NOP (Cc), +1.5% biaxial strain in the (001) plane by DFT (r2SCAN) => mean atomic volume 12.8 A^3/atom
NbRu2Al (Fm-3m) by DFT (r2SCAN) => mean atomic volume 14.6 A^3/atom; vs experiment: volume = 14.43 Å³/atom (diffraction)
AgBaMg (P4/nmm) by DFT (PBEsol) => mean atomic volume 30.2 A^3/atom
strontium orthogermanate (I4/mmm), -1% biaxial strain in the (001) plane by DFT (r2SCAN) => mean atomic volume 12.8 A^3/atom